Relaxed structures from a DFT study of Gd on C's site in SiC (F-43m)

They can include metastable forms and reference structures, such as a clean host or a free molecule. Learned potentials proposed many of the starting structures, and made any amorphous part.

A periodic cell (C35GdSi36, charge -1), relaxed in r2SCAN with forces of up to 0.14 eV/Å left:
72
Lattice="0 -4.3567 8.7134 8.7134 0 4.3567 -4.3567 8.7134 0" pbc="T T T"
C -1.13 3.329 1.01
Gd 1.34 1.357 1.88
Si -2.223 4.4 2.192
Si 0.053 6.508 2.187
Si 2.753 -0.555 2.65
Si -0.589 2.734 2.666
C 3.278 5.428 3.242
C 1.073 -1.094 3.277
C -1.102 1.043 3.276
C 3.327 1.122 3.315
C 1.102 3.328 3.316
C -1.094 5.461 3.269
C 1.158 7.608 3.256
Si 6.543 2.171 4.331
Si 4.369 4.363 4.335
Si 2.198 6.509 4.339
Si 0.007 0.013 4.362
Si 4.4 -0.045 4.364
Si 2.197 2.213 4.407
Si -0.045 4.372 4.387
Si -2.162 6.524 4.387
C 1.096 1.117 5.427
C 3.291 3.289 5.443
C -3.277 5.431 5.449
C 1.103 5.447 5.425
C 5.429 5.482 5.427
C 3.224 7.574 5.43
C 3.279 -1.091 5.473
C 5.476 1.093 5.451
C -1.104 3.255 5.478
Si -0.019 -2.176 6.508
Si 2.194 0.034 6.499
Si 6.545 -0.019 6.516
Si -0.008 2.187 6.537
Si 4.362 2.182 6.532
Si -2.189 4.334 6.535
Si 2.188 4.372 6.526
Si 0.04 6.534 6.504
Si 4.339 6.552 6.514
C 1.065 -1.02 7.514
C -1.02 5.413 7.521
C 5.444 -1.092 7.611
C -1.096 1.088 7.6
C 3.273 1.089 7.609
C -3.284 3.247 7.591
C 1.109 3.264 7.603
C 5.388 3.286 7.614
C 3.264 5.463 7.619
Si 2.264 -2.099 8.427
Si 6.53 -2.167 8.695
Si 0.004 0.012 8.672
Si 4.355 -0.014 8.691
Si -2.189 2.187 8.677
Si 2.191 2.182 8.69
Si 6.517 2.207 8.705
Si 0.016 4.359 8.672
Si 4.332 4.36 8.701
C -1.023 3.219 9.718
C 5.441 -3.279 9.779
C 3.257 -1.116 9.777
C 7.617 -1.085 9.778
C 1.112 1.062 9.773
C 5.425 1.08 9.787
C 3.263 3.261 9.79
Si 4.386 -2.175 10.866
Si 2.187 0.01 10.872
Si 6.53 0.006 10.869
Si 4.356 2.175 10.874
Si 2.191 4.348 10.874
C 7.598 -3.259 11.931
C 5.449 -1.089 11.963
Si 4.323 4.353 13.049

A periodic cell (C35GdSi36, charge -1, atomic moments summing to 0.8 μB), relaxed in r2SCAN with forces of up to 0.16 eV/Å left:
72
Lattice="0 -4.3567 8.7134 8.7134 0 4.3567 -4.3567 8.7134 0" pbc="T T T"
C -1.133 3.331 1.02
Gd 1.364 1.378 1.869
Si -2.239 4.421 2.166
Si 0.064 6.487 2.16
Si 2.727 -0.574 2.641
Si -0.578 2.749 2.667
C 3.276 5.432 3.245
C 1.063 -1.092 3.281
C -1.098 1.072 3.275
C 3.329 1.089 3.316
C 1.105 3.334 3.321
C -1.095 5.46 3.256
C 1.138 7.607 3.252
Si 6.543 2.171 4.334
Si 4.359 4.363 4.338
Si 2.199 6.516 4.343
Si 0.003 0.022 4.371
Si 4.417 -0.032 4.39
Si 2.199 2.201 4.417
Si -0.03 4.394 4.409
Si -2.169 6.513 4.403
C 1.093 1.113 5.43
C 3.291 3.283 5.444
C 1.113 5.453 5.429
C 5.416 5.488 5.42
C 3.224 7.595 5.428
C 3.282 -1.091 5.462
C 5.478 1.101 5.457
C -1.102 3.254 5.463
C -3.279 5.426 5.452
Si -0.024 -2.177 6.505
Si 2.195 0.034 6.495
Si 6.548 -0.008 6.519
Si -0.009 2.184 6.531
Si 4.361 2.179 6.529
Si -2.186 4.335 6.528
Si 2.189 4.37 6.521
Si 0.04 6.536 6.5
Si 4.327 6.557 6.507
C 1.066 -1.024 7.516
C -1.018 5.41 7.513
C 5.447 -1.088 7.614
C -1.097 1.086 7.6
C 3.275 1.087 7.607
C -3.28 3.243 7.589
C 1.106 3.263 7.602
C 5.409 3.284 7.615
C 3.265 5.46 7.613
Si 2.275 -2.1 8.421
Si 6.534 -2.171 8.697
Si 0.006 0.015 8.674
Si 4.343 -0.019 8.698
Si -2.189 2.182 8.679
Si 2.197 2.178 8.692
Si 6.493 2.191 8.739
Si 0.013 4.363 8.677
Si 4.334 4.366 8.706
C -1.025 3.209 9.723
C 5.446 -3.281 9.775
C 3.251 -1.129 9.78
C 7.615 -1.082 9.777
C 1.122 1.058 9.766
C 5.417 1.07 9.792
C 3.266 3.261 9.787
Si 4.382 -2.194 10.861
Si 2.196 0.013 10.867
Si 6.53 0.002 10.868
Si 4.35 2.172 10.871
Si 2.191 4.354 10.867
C 7.599 -3.261 11.937
C 5.442 -1.092 11.965
Si 8.695 -4.354 13.056

A periodic cell (C35GdSi36, charge +2, net moment 1 μB), relaxed in HSE06 with forces of up to 0.25 eV/Å left:
72
Lattice="0 -4.3567 8.7134 8.7134 0 4.3567 -4.3567 8.7134 0" pbc="T T T"
C -1.165 3.322 1.069
Si -0.208 2.229 2.214
Si -2.229 4.378 2.186
Si 0.048 6.478 2.207
Si 2.647 -0.58 2.807
C 1.079 3.247 3.223
C -1.158 1.084 3.316
C 3.314 1.097 3.301
C -1.109 5.421 3.284
C 3.25 5.436 3.26
C 1.109 7.613 3.278
C 1.018 -1.153 3.355
Si 8.557 -0.024 4.328
Si -0.04 0.019 4.376
Si 4.425 -0.003 4.406
Si 2.162 2.205 4.351
Si 6.503 2.202 4.353
Si -0.015 4.329 4.358
Si 4.334 4.372 4.359
Si -2.214 6.444 4.447
Si 2.173 6.509 4.358
C 1.055 1.14 5.408
C 3.254 3.273 5.436
C 1.087 5.42 5.426
C 3.246 -1.089 5.457
C 5.453 1.106 5.472
C -1.111 3.277 5.46
C -3.308 5.412 5.499
C 5.409 5.466 5.46
C 3.211 7.598 5.472
Si -0.044 -2.174 6.534
Si 2.146 0.102 6.462
Si -0.031 2.198 6.541
Si 4.352 2.206 6.531
Si 2.172 4.351 6.538
Si 0.058 6.529 6.502
Si 4.32 6.528 6.543
Si 6.524 0.003 6.553
Si -2.212 4.336 6.556
C 5.454 -1.088 7.625
C 1.016 -1.007 7.552
C -1.115 1.116 7.635
C 3.256 1.121 7.611
C 1.076 3.261 7.622
C 5.423 3.281 7.635
C -1.073 5.434 7.615
C 3.247 5.439 7.634
C -3.299 3.269 7.652
Si 2.639 -1.6 8.093
Si 6.536 -2.169 8.712
Si -0.039 0.027 8.717
Si 4.411 0.069 8.692
Si -2.218 2.179 8.736
Si 2.169 2.187 8.715
Si 6.501 2.205 8.739
Si 0.048 4.347 8.721
Si 4.327 4.347 8.724
C 5.447 -3.266 9.799
C 3.306 -1.058 9.764
C 7.595 -1.075 9.813
C 1.088 1.074 9.79
C 5.432 1.119 9.823
C -1.071 3.251 9.84
C 3.247 3.263 9.811
Gd 1.991 -3.198 9.873
Si 4.43 -2.155 10.891
Si 2.167 0.007 10.874
Si 6.52 0.026 10.901
Si 4.332 2.183 10.902
Si 2.166 4.353 10.887
C 7.559 -3.24 11.961
C 5.428 -1.059 11.988

A periodic cell (C35GdSi36, net moment 1 μB), relaxed in HSE06 with forces of up to 0.11 eV/Å left:
72
Lattice="0 -4.3567 8.7134 8.7134 0 4.3567 -4.3567 8.7134 0" pbc="T T T"
C -1.14 3.34 1.016
Gd 1.333 1.331 1.885
Si -2.245 4.421 2.168
Si 0.07 6.484 2.165
Si 2.746 -0.583 2.654
Si -0.581 2.754 2.653
C 3.273 5.424 3.241
C 1.142 7.603 3.25
C 1.069 -1.094 3.277
C -1.098 1.08 3.275
C 3.335 1.087 3.316
C 1.098 3.328 3.311
C -1.095 5.458 3.258
Si 6.542 2.175 4.331
Si 4.363 4.361 4.332
Si 2.192 6.506 4.337
Si 0.01 0.023 4.365
Si 4.425 -0.039 4.388
Si 2.198 2.202 4.405
Si -0.03 4.385 4.403
Si -2.168 6.52 4.402
C 1.095 1.119 5.429
C 3.29 3.282 5.439
C 1.102 5.447 5.43
C 5.416 5.487 5.423
C 3.212 7.581 5.426
C 3.286 -1.09 5.47
C 5.479 1.098 5.453
C -1.105 3.261 5.47
C -3.273 5.435 5.451
Si -0.018 -2.172 6.51
Si 2.193 0.036 6.498
Si 6.551 -0.008 6.517
Si -0.004 2.192 6.536
Si 4.368 2.182 6.528
Si -2.191 4.341 6.542
Si 2.19 4.368 6.523
Si 0.045 6.539 6.513
Si 4.327 6.56 6.507
C 1.064 -1.017 7.515
C -1.019 5.417 7.528
C 5.452 -1.082 7.616
C -1.097 1.096 7.601
C 3.277 1.092 7.606
C -3.282 3.241 7.586
C 1.111 3.265 7.604
C 5.406 3.285 7.616
C 3.268 5.458 7.613
Si 2.252 -2.1 8.432
Si 6.538 -2.168 8.692
Si 0.003 0.015 8.668
Si 4.352 -0.013 8.692
Si -2.195 2.188 8.681
Si 2.193 2.177 8.69
Si 6.494 2.199 8.736
Si 0.019 4.358 8.675
Si 4.338 4.367 8.707
C -1.023 3.215 9.728
C 5.447 -3.276 9.775
C 3.259 -1.129 9.774
C 7.62 -1.079 9.774
C 1.119 1.054 9.769
C 5.423 1.076 9.792
C 3.264 3.261 9.783
Si 4.389 -2.186 10.869
Si 2.196 0.001 10.867
Si 6.534 0.005 10.872
Si 4.347 2.172 10.875
Si 2.189 4.351 10.869
C 7.595 -3.256 11.931
C 5.448 -1.089 11.962
Si 4.315 4.342 13.039

A periodic cell (C35GdSi36, charge -1), relaxed in HSE06 with forces of up to 0.26 eV/Å left:
72
Lattice="0 -4.3567 8.7134 8.7134 0 4.3567 -4.3567 8.7134 0" pbc="T T T"
C -1.133 3.33 1.012
Gd 1.335 1.371 1.872
Si -2.226 4.401 2.192
Si 0.053 6.503 2.184
Si 2.75 -0.556 2.651
Si -0.592 2.734 2.666
C 3.277 5.421 3.239
C 1.074 -1.098 3.277
C -1.103 1.045 3.278
C 3.329 1.117 3.314
C 1.097 3.331 3.312
C -1.096 5.462 3.272
C 1.158 7.603 3.252
Si 6.541 2.171 4.334
Si 4.368 4.362 4.336
Si 2.196 6.501 4.335
Si 0.01 0.014 4.359
Si 4.405 -0.048 4.363
Si 2.192 2.212 4.4
Si -0.046 4.371 4.39
Si -2.163 6.527 4.392
C 1.095 1.119 5.427
C 5.474 1.089 5.45
C 3.289 3.284 5.44
C 1.099 5.445 5.425
C 5.428 5.479 5.43
C 3.215 7.571 5.426
C 3.284 -1.09 5.475
C -1.106 3.258 5.484
C -3.271 5.432 5.452
Si -0.017 -2.176 6.51
Si 2.194 0.036 6.496
Si 6.548 -0.017 6.515
Si -0.006 2.19 6.539
Si 4.366 2.182 6.528
Si -2.191 4.337 6.545
Si 2.189 4.372 6.522
Si 0.047 6.538 6.508
Si 4.336 6.556 6.509
C 1.064 -1.015 7.512
C -1.013 5.416 7.523
C 5.446 -1.085 7.617
C -1.096 1.093 7.604
C 3.275 1.092 7.605
C -3.285 3.239 7.589
C 1.115 3.263 7.603
C 5.385 3.286 7.618
C 3.266 5.461 7.615
Si 2.262 -2.098 8.422
Si 6.535 -2.166 8.693
Si 0.003 0.011 8.674
Si 4.355 -0.007 8.694
Si -2.191 2.188 8.684
Si 2.191 2.176 8.693
Si 6.517 2.211 8.708
Si 0.019 4.356 8.672
Si 4.333 4.365 8.706
C -1.021 3.22 9.722
C 5.442 -3.275 9.777
C 3.262 -1.122 9.772
C 7.62 -1.083 9.778
C 1.111 1.059 9.775
C 5.429 1.083 9.789
C 3.261 3.261 9.786
Si 4.389 -2.175 10.871
Si 2.191 0.003 10.867
Si 6.534 0.009 10.87
Si 4.35 2.172 10.874
Si 2.189 4.348 10.873
C 7.595 -3.258 11.93
C 5.453 -1.085 11.965
Si 4.315 4.341 13.042

A periodic cell (C35GdSi36, charge +5), relaxed in HSE06:
72
Lattice="0 -4.3567 8.7134 8.7134 0 4.3567 -4.3567 8.7134 0" pbc="T T T"
C -1.127 3.292 1.045
Si -2.248 4.389 2.189
Si 0.054 6.473 2.186
Si -0.378 2.506 2.477
Si 2.662 -0.591 2.795
C 1.105 3.241 3.215
C 1.027 -1.148 3.333
C -1.118 1.079 3.281
C 3.271 1.095 3.254
C -1.109 5.427 3.272
C 3.253 5.423 3.256
C 1.103 7.612 3.27
Si 2.142 6.473 4.34
Si -0.021 0.006 4.383
Si 4.419 -0.001 4.404
Si 2.172 2.191 4.358
Si 6.488 2.187 4.355
Si 4.336 4.344 4.353
Si -0.035 4.36 4.385
Si -2.216 6.44 4.448
C 3.246 -1.093 5.449
C 1.05 1.143 5.403
C 3.253 3.262 5.433
C 1.088 5.408 5.436
C 5.414 5.45 5.441
C 5.445 1.107 5.463
C -1.116 3.278 5.465
C -3.31 5.406 5.489
C 3.234 7.604 5.481
Si 2.145 0.109 6.445
Si -0.027 -2.168 6.507
Si 6.51 0.015 6.536
Si -0.028 2.194 6.545
Si 4.342 2.196 6.531
Si 2.18 4.334 6.542
Si -2.204 4.357 6.539
Si 0.062 6.54 6.496
Si 4.337 6.501 6.549
C 1.027 -1.02 7.545
C 5.458 -1.084 7.619
C -1.112 1.108 7.63
C 3.256 1.096 7.614
C 1.073 3.259 7.619
C 5.423 3.271 7.628
C -1.097 5.439 7.644
C 3.25 5.434 7.624
C -3.268 3.299 7.684
Si 2.638 -1.599 8.103
Si 6.548 -2.17 8.701
Si -0.016 0.035 8.696
Si 4.412 0.057 8.692
Si -2.196 2.151 8.742
Si 2.168 2.181 8.699
Si 4.324 4.347 8.712
Si 0.053 4.35 8.712
Si 6.48 2.217 8.758
Gd 1.78 -3.294 9.8
C 5.451 -3.258 9.785
C 3.264 -1.11 9.771
C 7.601 -1.079 9.803
C 1.094 1.074 9.779
C 5.446 1.1 9.829
C -1.09 3.275 9.822
C 3.25 3.258 9.801
Si 2.139 4.342 10.843
Si 4.412 -2.174 10.881
Si 2.174 0.011 10.855
Si 6.533 0 10.909
Si 4.311 2.15 10.868
C 7.585 -3.233 11.971
C 5.427 -1.082 11.979
Si 3.969 4.051 12.764

A periodic cell (C35GdSi36, charge +1, net moment 2 μB), relaxed in HSE06 with forces of up to 0.23 eV/Å left:
72
Lattice="0 -4.3567 8.7134 8.7134 0 4.3567 -4.3567 8.7134 0" pbc="T T T"
C -1.155 3.348 1.013
Gd 1.167 1.163 2
Si -2.256 4.439 2.161
Si 0.091 6.468 2.157
Si 2.773 -0.594 2.646
Si -0.584 2.786 2.65
C 3.271 5.434 3.243
C 1.087 -1.093 3.292
C -1.097 1.1 3.289
C 3.315 1.086 3.307
C 1.105 3.304 3.305
C -1.083 5.454 3.254
C 1.139 7.614 3.252
Si 6.527 2.186 4.326
Si 4.359 4.364 4.329
Si 2.21 6.535 4.338
Si -0.002 0.012 4.399
Si 4.426 -0.025 4.396
Si 2.207 2.203 4.415
Si -0.002 4.4 4.406
Si -2.161 6.51 4.406
C 1.099 1.11 5.438
C 3.293 3.288 5.442
C -3.273 5.432 5.448
C 1.123 5.471 5.437
C 5.413 5.5 5.413
C 3.273 7.65 5.426
C 3.288 -1.09 5.466
C 5.479 1.111 5.457
C -1.086 3.268 5.457
Si -0.014 -2.167 6.498
Si 2.196 0.022 6.511
Si 6.546 0.015 6.526
Si 0 2.192 6.535
Si 4.365 2.189 6.534
Si -2.173 4.345 6.521
Si 2.196 4.373 6.529
Si 0.041 6.546 6.519
Si 4.345 6.563 6.516
C 1.069 -1.047 7.54
C -1.037 5.424 7.548
C 5.459 -1.077 7.611
C -1.093 1.091 7.594
C 3.278 1.088 7.605
C -3.264 3.239 7.566
C 1.112 3.268 7.6
C 5.414 3.291 7.614
C 3.273 5.47 7.611
Si 2.226 -2.136 8.491
Si 6.534 -2.168 8.691
Si 0.004 0.013 8.669
Si 4.353 -0.013 8.688
Si -2.181 2.18 8.673
Si 2.196 2.178 8.684
Si 6.489 2.206 8.745
Si 0.021 4.357 8.672
Si 4.34 4.369 8.701
C -1.011 3.199 9.724
C 5.441 -3.274 9.769
C 3.252 -1.136 9.776
C 7.611 -1.082 9.779
C 1.131 1.045 9.763
C 5.42 1.073 9.792
C 3.264 3.265 9.781
Si 4.377 -2.191 10.863
Si 2.198 -0.01 10.865
Si 6.527 0.002 10.875
Si 4.345 2.165 10.861
Si 2.175 4.353 10.852
C 7.584 -3.242 11.912
C 5.436 -1.09 11.958
Si 4.309 4.335 12.907

A periodic cell (C35GdSi36, charge +1), relaxed in HSE06 with forces of up to 0.19 eV/Å left:
72
Lattice="0 -4.3567 8.7134 8.7134 0 4.3567 -4.3567 8.7134 0" pbc="T T T"
C -1.15 3.351 1.017
Gd 1.331 1.305 1.91
Si -2.261 4.44 2.147
Si 0.094 6.468 2.143
Si -0.564 2.772 2.634
Si 2.742 -0.614 2.652
C 3.272 5.434 3.241
C -1.09 5.46 3.243
C 1.126 7.603 3.25
C 1.069 -1.089 3.279
C 3.333 1.05 3.318
C -1.087 1.114 3.268
C 1.1 3.324 3.309
Si 6.538 2.176 4.329
Si 4.356 4.362 4.328
Si 2.193 6.513 4.341
Si 0.006 0.029 4.374
Si 4.442 -0.029 4.411
Si 2.203 2.192 4.415
Si -0.012 4.397 4.414
Si -2.179 6.507 4.415
C 1.096 1.115 5.431
C 3.293 3.281 5.441
C 1.107 5.451 5.433
C 5.408 5.496 5.415
C 3.214 7.593 5.428
C 3.285 -1.092 5.46
C 5.482 1.106 5.461
C -1.101 3.262 5.451
C -3.279 5.433 5.453
Si -0.024 -2.171 6.509
Si 2.192 0.034 6.5
Si 6.553 0.001 6.523
Si -0.003 2.19 6.532
Si 4.369 2.183 6.531
Si -2.188 4.34 6.536
Si 2.19 4.366 6.525
Si 0.043 6.537 6.517
Si 4.321 6.56 6.507
C 1.06 -1.022 7.517
C -1.027 5.417 7.532
C 5.452 -1.08 7.614
C -1.1 1.096 7.595
C 3.279 1.089 7.606
C -3.279 3.249 7.589
C 1.106 3.264 7.602
C 5.426 3.288 7.613
C 3.269 5.456 7.612
Si 2.247 -2.099 8.439
Si 6.535 -2.171 8.69
Si 0.004 0.02 8.66
Si 4.348 -0.021 8.693
Si -2.195 2.186 8.673
Si 2.199 2.18 8.684
Si 0.023 4.362 8.673
Si 4.34 4.367 8.706
Si 6.477 2.191 8.755
C -1.021 3.209 9.732
C 5.448 -3.278 9.774
C 3.252 -1.138 9.782
C 7.614 -1.079 9.772
C 1.129 1.049 9.759
C 5.417 1.071 9.792
C 3.267 3.262 9.783
Si 4.388 -2.199 10.869
Si 2.203 0.004 10.868
Si 6.528 0 10.872
Si 4.351 2.178 10.877
Si 2.188 4.356 10.866
C 7.595 -3.256 11.936
C 5.439 -1.094 11.963
Si 4.322 4.353 13.047

A periodic cell (C35GdSi36, charge +4, net moment 1 μB), relaxed in DD-RSH-CAM with forces of up to 0.18 eV/Å left:
72
Lattice="0 -4.3567 8.7134 8.7134 0 4.3567 -4.3567 8.7134 0" pbc="T T T"
C -1.172 3.317 1.052
Si -0.27 2.211 2.194
Si -2.246 4.377 2.177
Si 0.069 6.454 2.188
Si 2.659 -0.612 2.81
C 1.076 3.187 3.158
C 1.028 -1.152 3.338
C -1.172 1.072 3.309
C 3.297 1.07 3.281
C -1.116 5.43 3.268
C 3.242 5.43 3.256
C 1.092 7.607 3.274
Si 8.437 -0.028 4.331
Si 2.155 2.183 4.336
Si 6.477 2.211 4.343
Si -0.031 4.306 4.328
Si 2.158 6.491 4.347
Si -0.047 0.011 4.371
Si 4.44 0 4.417
Si 4.322 4.362 4.354
Si -2.227 6.417 4.458
C 3.241 -1.096 5.446
C 1.035 1.141 5.394
C 3.244 3.254 5.422
C 1.092 5.384 5.395
C 5.45 1.111 5.472
C -1.125 3.28 5.458
C -3.33 5.403 5.496
C 5.398 5.458 5.45
C 3.184 7.588 5.488
Si 2.131 0.117 6.432
Si -0.053 -2.174 6.521
Si -0.042 2.197 6.537
Si 4.34 2.197 6.528
Si 2.175 4.334 6.525
Si 0.078 6.509 6.465
Si 4.316 6.512 6.54
Si 6.493 -0.003 6.56
Si -2.216 4.355 6.551
C 1.027 -1.024 7.55
C 5.422 -1.096 7.627
C -1.124 1.119 7.632
C 3.249 1.089 7.611
C 1.081 3.25 7.611
C 5.412 3.275 7.628
C 3.237 5.434 7.624
C -1.069 5.454 7.602
C -3.297 3.351 7.734
Si 2.66 -1.57 8.075
Si 6.532 -2.175 8.705
Si -0.039 0.026 8.706
Si 4.422 0.084 8.716
Si 2.17 2.177 8.71
Si 6.487 2.209 8.741
Si 0.075 4.342 8.705
Si 4.312 4.341 8.714
Si -2.217 2.17 8.752
Gd 2.037 -3.267 9.803
C 5.446 -3.269 9.79
C 3.292 -1.078 9.759
C 7.586 -1.076 9.805
C 1.093 1.06 9.775
C -1.063 3.245 9.84
C 3.242 3.26 9.813
C 5.43 1.138 9.85
Si 4.434 -2.168 10.883
Si 2.167 -0.005 10.855
Si 6.517 0.023 10.903
Si 4.316 2.2 10.922
Si 2.151 4.348 10.873
C 7.535 -3.228 11.954
C 5.412 -1.061 11.977

A periodic cell (C35GdSi36, charge +3), relaxed in DD-RSH-CAM:
72
Lattice="0 -4.3567 8.7134 8.7134 0 4.3567 -4.3567 8.7134 0" pbc="T T T"
C -1.165 3.318 1.059
Si -0.251 2.214 2.197
Si -2.233 4.379 2.189
Si 0.065 6.468 2.205
Si 2.661 -0.591 2.823
C 1.083 3.197 3.17
C -1.161 1.082 3.313
C 3.318 1.093 3.287
C -1.107 5.42 3.279
C 3.249 5.436 3.264
C 1.11 7.614 3.28
C 1.023 -1.154 3.351
Si 8.451 -0.018 4.34
Si 2.168 2.192 4.338
Si -0.026 4.312 4.34
Si -0.038 0.016 4.377
Si 4.433 0 4.409
Si 6.482 2.213 4.352
Si 4.331 4.372 4.361
Si 2.162 6.5 4.353
Si -2.217 6.435 4.453
C 1.05 1.146 5.399
C 3.252 3.268 5.426
C 1.093 5.399 5.407
C 3.247 -1.09 5.45
C 5.451 1.112 5.477
C -1.115 3.28 5.467
C -3.314 5.41 5.506
C 5.41 5.466 5.461
C 3.193 7.596 5.492
Si -0.044 -2.164 6.53
Si 2.143 0.11 6.45
Si -0.029 2.199 6.542
Si 4.344 2.206 6.533
Si 2.179 4.344 6.531
Si 0.067 6.526 6.489
Si 6.5 0.001 6.567
Si -2.204 4.358 6.562
Si 4.322 6.522 6.551
C 1.02 -1.005 7.547
C 5.443 -1.089 7.634
C -1.117 1.127 7.639
C 3.257 1.111 7.614
C 1.088 3.254 7.617
C 5.42 3.281 7.635
C -1.051 5.443 7.612
C 3.245 5.438 7.633
C -3.297 3.351 7.737
Si 2.649 -1.586 8.084
Si 6.539 -2.166 8.711
Si -0.033 0.032 8.713
Si 4.416 0.08 8.71
Si 2.178 2.184 8.716
Si 6.494 2.214 8.746
Si 0.079 4.341 8.713
Si 4.324 4.349 8.723
Si -2.206 2.184 8.76
Gd 2.057 -3.273 9.814
C 5.452 -3.262 9.799
C 3.306 -1.07 9.76
C 7.592 -1.069 9.814
C 1.099 1.068 9.786
C 5.433 1.142 9.85
C 3.249 3.27 9.819
C -1.046 3.247 9.851
Si 4.438 -2.152 10.89
Si 2.175 -0.003 10.86
Si 6.522 0.033 10.908
Si 4.323 2.206 10.926
Si 2.159 4.352 10.883
C 7.545 -3.221 11.962
C 5.422 -1.05 11.986

A periodic cell (C35GdSi36, charge +2, net moment 1 μB), relaxed in DD-RSH-CAM with forces of up to 0.28 eV/Å left:
72
Lattice="0 -4.3567 8.7134 8.7134 0 4.3567 -4.3567 8.7134 0" pbc="T T T"
C -1.166 3.323 1.069
Si -0.212 2.232 2.216
Si -2.23 4.379 2.185
Si 0.048 6.478 2.206
Si 2.65 -0.582 2.809
C 1.079 3.246 3.222
C -1.159 1.083 3.316
C 3.315 1.098 3.301
C -1.109 5.421 3.284
C 3.25 5.436 3.26
C 1.11 7.613 3.278
C 1.018 -1.152 3.353
Si 4.199 8.687 4.326
Si -0.04 0.019 4.376
Si 4.426 -0.003 4.407
Si 2.162 2.205 4.352
Si 6.504 2.201 4.353
Si -0.016 4.329 4.358
Si 4.334 4.371 4.359
Si -2.215 6.444 4.447
Si 2.172 6.509 4.358
C 1.055 1.14 5.408
C 3.255 3.273 5.435
C 1.087 5.419 5.425
C 3.245 -1.089 5.457
C 5.454 1.106 5.473
C -1.111 3.276 5.459
C -3.308 5.411 5.499
C 5.409 5.467 5.46
C 3.21 7.597 5.471
Si -0.044 -2.174 6.534
Si 2.145 0.102 6.462
Si -0.031 2.198 6.541
Si 4.352 2.207 6.531
Si 2.172 4.351 6.538
Si 0.058 6.528 6.502
Si 4.32 6.529 6.543
Si 6.524 0.003 6.553
Si -2.211 4.336 6.556
C 5.454 -1.089 7.625
C 1.016 -1.009 7.553
C -1.115 1.116 7.635
C 3.256 1.121 7.611
C 1.077 3.261 7.622
C 5.423 3.28 7.635
C -1.073 5.432 7.614
C 3.247 5.439 7.633
C -3.298 3.269 7.652
Si 2.642 -1.599 8.091
Si 6.537 -2.169 8.712
Si -0.038 0.027 8.717
Si 4.412 0.069 8.693
Si -2.218 2.179 8.736
Si 2.169 2.188 8.715
Si 6.5 2.204 8.74
Si 0.048 4.348 8.721
Si 4.326 4.347 8.724
C 5.448 -3.266 9.798
C 3.307 -1.057 9.765
C 7.595 -1.075 9.813
C 1.088 1.074 9.79
C 5.432 1.119 9.824
C -1.071 3.251 9.839
C 3.247 3.263 9.811
Gd 1.987 -3.194 9.876
Si 4.431 -2.155 10.89
Si 2.168 0.008 10.873
Si 6.52 0.025 10.902
Si 4.332 2.183 10.902
Si 2.166 4.353 10.887
C 7.559 -3.24 11.96
C 5.429 -1.059 11.989

A periodic cell (C35GdSi36, net moment 1 μB), relaxed in DD-RSH-CAM with forces of up to 0.14 eV/Å left:
72
Lattice="0 -4.3567 8.7134 8.7134 0 4.3567 -4.3567 8.7134 0" pbc="T T T"
C -1.141 3.341 1.016
Gd 1.331 1.331 1.887
Si -2.246 4.422 2.168
Si 0.072 6.483 2.165
Si 2.749 -0.586 2.657
Si -0.583 2.756 2.656
C 3.273 5.425 3.241
C 1.07 -1.095 3.278
C -1.099 1.08 3.276
C 3.338 1.085 3.319
C 1.097 3.332 3.314
C -1.095 5.458 3.257
C 1.142 7.603 3.25
Si 6.541 2.175 4.332
Si 4.362 4.36 4.332
Si 2.193 6.507 4.338
Si 0.011 0.025 4.365
Si 4.427 -0.039 4.391
Si 2.198 2.202 4.406
Si -0.031 4.387 4.405
Si -2.169 6.518 4.403
C 1.095 1.12 5.431
C 3.29 3.282 5.439
C 1.103 5.448 5.43
C 5.416 5.487 5.423
C 3.213 7.581 5.426
C 3.285 -1.09 5.47
C 5.48 1.099 5.455
C -1.105 3.26 5.469
C -3.274 5.433 5.451
Si -0.019 -2.172 6.509
Si 2.194 0.037 6.498
Si 6.552 -0.007 6.518
Si -0.004 2.191 6.537
Si 4.368 2.183 6.528
Si -2.19 4.34 6.541
Si 2.19 4.368 6.524
Si 0.046 6.54 6.513
Si 4.328 6.559 6.507
C 1.062 -1.015 7.514
C -1.017 5.415 7.526
C 5.452 -1.083 7.615
C -1.097 1.096 7.601
C 3.277 1.092 7.606
C -3.281 3.238 7.584
C 1.11 3.265 7.605
C 5.406 3.285 7.616
C 3.268 5.458 7.613
Si 2.258 -2.095 8.423
Si 6.538 -2.167 8.692
Si 0.003 0.016 8.669
Si 4.352 -0.014 8.691
Si -2.194 2.187 8.681
Si 2.193 2.177 8.689
Si 6.493 2.199 8.737
Si 0.02 4.358 8.676
Si 4.337 4.366 8.706
C -1.023 3.214 9.728
C 5.447 -3.276 9.775
C 3.258 -1.13 9.775
C 7.62 -1.078 9.774
C 1.12 1.054 9.769
C 5.422 1.075 9.792
C 3.264 3.26 9.783
Si 4.39 -2.187 10.869
Si 2.196 0.001 10.867
Si 6.534 0.004 10.872
Si 4.347 2.171 10.875
Si 2.188 4.35 10.868
C 7.592 -3.254 11.928
C 5.448 -1.089 11.963
Si 4.309 4.338 13.03
